With LDA, we obtain for tetragonal BaLi₂Se₂ [#139] a bulk modulus B_0 of 45 GPa.

In the lab, Mg2Si (Fm-3m) shows a bulk modulus of 55 GPa (Voigt average from measured stiffnesses). Calculations on Mg2Si [Fm-3m] with LDA yield a bulk modulus B_0 of 59 GPa.

With PBE, we obtain for rhombohedral Bi₃Sb₅ [#160] a bulk modulus B_0 of 33 GPa.

Calculations on monoclinic GeSn₃O₈ [#12] with rigid-ion Morse (force field) yield a bulk modulus B_0 of 229 GPa.

Experiment gives FeAl (Pm-3m) a bulk modulus of 152 GPa. With PBEsol, we obtain for B2 FeAl a bulk modulus B_0 of 191 GPa.

Calculations on trigonal Al₃PAs₂ [#156] with r2SCAN yield a bulk modulus B_0 of 80 GPa.

In the lab, WB2 (P63/mmc) shows a bulk modulus of 349 GPa (powder, ultrasonic). Calculations on AlB2-type WB2 [P6/mmm] with BLYP yield a bulk modulus B_0 of 287 GPa.

When W (Im-3m) is measured, the bulk modulus is 311.5 GPa (273 K, adiabatic, from single-crystal elastic constants). With LAK, we obtain for cubic W [#229] a bulk modulus B_0 of 304 GPa.

With PBEsol, we obtain for trigonal Hg₄SSe₂Te [#156] a bulk modulus B_0 of 49 GPa.

With PET-OMat-S (machine-learned potential), we obtain for CsCl-type ScCu a bulk modulus B_0 of 86 GPa.

With SevenNet-l3i5 (machine-learned potential), we obtain for orthorhombic LaCr₂B₆ [#71] a bulk modulus B_0 of 222 GPa.

With PET-OMat-S (machine-learned potential), we obtain for tetragonal Re₃P [#121] a bulk modulus B_0 of 273 GPa.

Experiment gives Si (diamond, Fd-3m) a bulk modulus of 97.88 GPa. Calculations on hexagonal diamond Si with PET-OMat-S (machine-learned potential) yield a bulk modulus B_0 of 92 GPa.

Calculations on TaNiSi [F-43m] with PBEsol yield a bulk modulus B_0 of 203 GPa.

With PET-OMat-S (machine-learned potential), we obtain for orthorhombic Al₂V₃Mo₃ [#25] a bulk modulus B_0 of 180 GPa.

When Y2O3 (Ia-3) is measured, the bulk modulus is 148.9 GPa (polycrystal, 99.7% dense, ultrasonic). Calculations on cubic Y₂O₃ [#206] with r2SCAN+D3(BJ) yield a bulk modulus B_0 of 152 GPa.

Calculations on monoclinic Sn₃GeSi₂N₈ [#6] with PET-MAD-S 1.6 (machine-learned potential) yield a bulk modulus B_0 of 147 GPa.

As measured, GaAs (cubic, F-43m) has a bulk modulus of 75 GPa. Calculations on GaAs [P63/mmc] with PET-OMat-S (machine-learned potential) yield a bulk modulus B_0 of 74 GPa.

Calculations on orthorhombic AgCuIn₂Se₄ [#40] with PET-OMat-S (machine-learned potential) yield a bulk modulus B_0 of 47 GPa.

Calculations on orthorhombic ZrTi₃Si₄ [#47] with PET-OMAD-S (machine-learned potential) yield a bulk modulus B_0 of 127 GPa.

Calculations on Ga2AlP2Sb [P3m1] (on the lattice of Ga2AlAs2Sb) with PBE yield a bulk modulus B_0 of 43 GPa.

Calculations on chalcopyrite LiInTe₂ with PET-OMat-S (machine-learned potential) yield a bulk modulus B_0 of 23 GPa.

Calculations on tetragonal In₂Ga₂AlN₅ [#119] with PET-OMAD-S (machine-learned potential) yield a bulk modulus B_0 of 161 GPa.

Calculations on CsCl-type YAu with PBEsol yield a bulk modulus B_0 of 96 GPa.